First-principles data

HSE06 with spin-orbit coupling gives Rb2NiP2 in Cmcm, orthorhombic a theoretical band gap of 1.91 eV.

DD-r2SCANH gives LiBeF3 in P2_1/c, monoclinic a theoretical band gap of 15.22 eV.

PBE predicts that W3BeB in P4/nmm has a theoretical band gap of 0.00 eV.

PBE gives Zr5Sn3N in P63/mcm a theoretical band gap of 0.00 eV.

r2SCAN+U+rVV10 gives CuVBr4 in Cmcm, orthorhombic a theoretical band gap of 0.07 eV.

HSE06 predicts that AlAcF6 in R-3m has a theoretical band gap of 9.95 eV.

TASK predicts that Li2B2S5 in Cmcm, orthorhombic has a theoretical band gap of 3.34 eV.

evGW0 predicts that LiClO4·3H2O in P6_3mc, hexagonal has a theoretical band gap of 10.23 eV.

HSE06 predicts that PtBr2 in C2/m has a theoretical band gap of 1.99 eV.

r2SCAN+rVV10 gives RbCr2SbTe2 in P-6m2 a theoretical band gap of 0.00 eV.

r2SCAN predicts that LiW2BO8 in Pnn2, orthorhombic has a theoretical band gap of 2.61 eV.

r2SCAN predicts that UTi2H6 in R3, rhombohedral has a theoretical band gap of 0.00 eV.

HSEsol predicts that Li5GaSe4 in P-42m has a theoretical band gap of 2.99 eV. In the lab, Li5GaSe4 (monoclinic Li5GaS4-type, P21/m) shows a band gap of 3.2 eV (powder, diffuse reflectance spectroscopy).

DD-RSH-CAM with spin-orbit coupling predicts that Lu4O5S in C2/c, monoclinic has a theoretical band gap of 6.14 eV.

HSE06+D3 predicts that GaSe in C2/m, monoclinic has a theoretical band gap of 2.31 eV. As measured, GaSe (phase not stated) has a band gap of 2.09 eV (298 K).

HSE06 gives Cs2CaTiF6 in Fm-3m, cubic a theoretical band gap of 2.80 eV.